{"formula": "silver tungsten oxide Ag4WO4", "sg": "#139", "xc": "HSE06@PBE", "calculated band gap [eV]": 1.2}
{"formula": "In3GaTe2Se2", "sg": "P3m1", "case": "As substituting for Se (next to 3 Ga), 1 in 8", "xc": "SevenNet-0+D3(BJ) (machine-learned potential)", "substitution energy [eV]": 0.8}
{"formula": "YZnPO", "sg": "#166", "xc": "PBEsol", "energy of formation [eV per atom]": -1.9}
{"formula": "NaNO2", "sg": "Imm2", "measured": "optical gap 3.22 eV (77 K, optical absorption onset)", "xc": "HSE06@PBE", "calculated widest gap near the Fermi level [eV]": 4.391, "calculated gap between filled and empty levels [eV]": 4.391}
{"formula": "hexagonal close-packed germanium (0001) surface", "case": "slab thickness = 10.0 Å", "xc": "LDA", "density of states within about 0.2 eV of the Fermi level [states/eV per atom]": 0.479}
{"formula": "intermetallic SrAl4", "sg": "#139", "case": "neutral Sr vacancy, 25-atom host supercell, Sr-rich regime", "xc": "MACE-MPA-0 (machine-learned potential)", "defect formation energy [eV]": 2.8}
{"formula": "Sb4SSe3Te2", "sg": "#1", "case": "neutral Se-on-Te antisite (site 2 of 2), 30-atom supercell", "xc": "rev-vdW-DF2", "mean outward shift of the defect site's first shell of neighbours [Å]": -0.025, "largest shift of a host atom [Å]": 0.043}
{"formula": "In2ScGaAl4O12", "sg": "#1", "xc": "LDA", "remark": "doubtful: it includes the strain energy of another functional's geometry", "energy of formation [eV per atom]": -2.9}
{"formula": "In2AlP2As (100) surface", "sg": "#44", "case": "slab thickness = 8.3 Å", "xc": "PBE", "mean distance to the nearest neighbour [Å]": 2.449, "distance between the film's outermost nuclei [Å]": 6.812, "shortest distance between two atoms [Å]": 2.339}
{"formula": "disilicon carbide (010) surface", "sg": "#20", "case": "slab thickness = 11.0 Å", "xc": "r²SCAN", "remark": "doubtful: the cells may differ in a second way, such as a distortion that only some of them made, so their differences needn't come from the stated change", "work function [eV]": 4.9}
{"formula": "ZnSnTe2", "sg": "P4/mmm", "xc": "PET-MAD-S 1.6 (machine-learned potential)", "shear modulus (Hill average) [GPa]": 27.35, "Young's modulus (Hill average) [GPa]": 68.70, "energy of mixing from SnTe and ZnTe in the Fm-3m structure [meV/atom]": 56.79, "Poisson's ratio (Hill average)": 0.256, "longitudinal speed of sound in a polycrystal [km/s]": 3.573, "transverse speed of sound in a polycrystal [km/s]": 2.046}
{"formula": "ordered Ge0.5Si0.5O2 (100) surface", "sg": "#31", "case": "slab thickness = 8.3 Å", "xc": "LDA", "ionization potential [eV]": 7.1}
{"formula": "wurtzite HgTe", "sg": "P63mc", "case": "(11-20) surface, 6.9 Å film", "xc": "SevenNet-0 (machine-learned potential)", "surface energy [J/m²]": 0.1}
{"formula": "Ga3P2As (010) surface", "sg": "#8", "case": "slab thickness = 11.7 Å", "xc": "PBEsol", "electron affinity [eV]": 4.2}
{"formula": "ordered Sc0.5In0.5N (10-10) surface", "sg": "#166", "case": "slab thickness = 5.6 Å", "xc": "WC", "calculated band gap [eV]": 0.0}
{"formula": "alpha-quartz silica (0001) surface", "sg": "#154", "case": "slab thickness = 12.7 Å", "measured": "SiO2 (quartz, P3121): mean surface energy 0.78 J/m² (powder)", "xc": "r²SCAN", "surface energy [J/m²]": 2.6}
{"formula": "Zr4Al2CS", "sg": "#164", "case": "C-site B, 1 out of 4", "xc": "PBEsol", "density of states within about 0.4 eV of the Fermi level [states/eV per atom]": 0.507}
{"formula": "intermetallic CuNi", "sg": "#123", "xc": "PET-OMat-S (machine-learned potential)", "volume [Å³ per atom]": 11}
{"formula": "ordered Hf0.5Zr0.5O2 (010) surface", "sg": "#7", "case": "slab thickness = 15.1 Å", "xc": "r²SCAN", "electron affinity [eV]": 3.4}
{"formula": "intermetallic KZnBi", "sg": "#129", "xc": "PBEsol", "volume [Å³ per atom]": 30}
{"formula": "cobalt nickel silicide CoNiSi", "sg": "#31", "xc": "PBE", "volume [Å³ per atom]": 11}
{"formula": "MoSeTe", "sg": "P-3m1", "case": "sheet, 3 layers", "xc": "PBE0@PBE", "calculated smallest direct gap [eV]": 2.466}
{"formula": "intermetallic Ru2Ir (100) surface", "sg": "#71", "case": "slab thickness = 8.1 Å", "xc": "RPBE", "remark": "doubtful: it includes the strain energy of another functional's geometry", "surface energy [J/m²]": 2.9}
{"formula": "intermetallic Be5Fe2Al4", "sg": "#12", "xc": "PBE", "density of states within about 0.4 eV of the Fermi level [states/eV per atom]": 0.380}